DFT results

1. HfTiSiGe (#11), +2.4% biaxial strain in the (001) plane: TPSS density of states within about 0.2 eV of the Fermi level 0.388 states/eV per atom
2. ScGeSe3 (#36): r2SCAN+rVV10 energy of formation -1.0 eV per atom
3. 2H-ScCuO2, -0.75% uniaxial strain along [0001]: PBEsol volume 13 Å³ per atom [experiment: unstrained ScCuO2 (P63/mmc): volume = 12.74 Å³/atom (290 K, diffraction)]
4. ZrTa2C3 (#139), +2.4% uniaxial strain along [100]: PBEsol density of states within about 0.2 eV of the Fermi level 0.302 states/eV per atom, energy relative to the unstrained cell 8.980 meV/atom, uniaxial stress, positive in tension 10.38 GPa
5. TaIr5 (#12): r2SCAN density 21.52 g/cm³, mean distance to the nearest neighbour 2.729 Å, lattice constant a 8.715 Å, lattice constant b 3.887 Å, lattice constant c 5.484 Å, β of the conventional cell 108.4 °
6. Y6As2SbBi3 (#12), at 4 GPa: r2SCAN calculated band gap 0.0 eV
7. Mn5Co (#189), +1.5% shear strain between [0001] and [11-20]: r2SCAN density of states within about 0.2 eV of the Fermi level 1.204 states/eV per atom, energy relative to the unstrained cell 1.085 meV/atom, shear stress 2.165 GPa
8. Ti4C3Sb (#166): PET-OMAD-S (machine-learned potential) elastic constant C44 85.50 GPa, Poisson's ratio (Hill average) 0.264, longitudinal speed of sound in a polycrystal 7.208 km/s, transverse speed of sound in a polycrystal 4.080 km/s, elastic Debye temperature 586.1 K
9. Mo2VSe2Te4 (#156), +2% biaxial strain in the (0001) plane: revTPSS largest spin moment on one atom 1.224 μB
10. Ag2SbGaTe4 (Ama2): PET-MAD-S 1.6 (machine-learned potential) energy of formation -0.1 eV per atom
11. cubic lanthanum aluminate (#221): PBEsol density 6.622 g/cm³, mean distance to the nearest neighbour 2.042 Å, lattice constant a 3.771 Å, mean distance from the Al site to its 6 nearest neighbours 1.886 Å [experiment: a = 3.78 Å (perovskite); LaAlO3 (pseudocubic perovskite, R-3c): density = 6.51 g/cm³ (single crystal, 298 K)]
12. Hf2CrSi6 (C222): TPSS (remark: doubtful: it includes the strain energy of another functional's geometry) energy of formation -0.4 eV per atom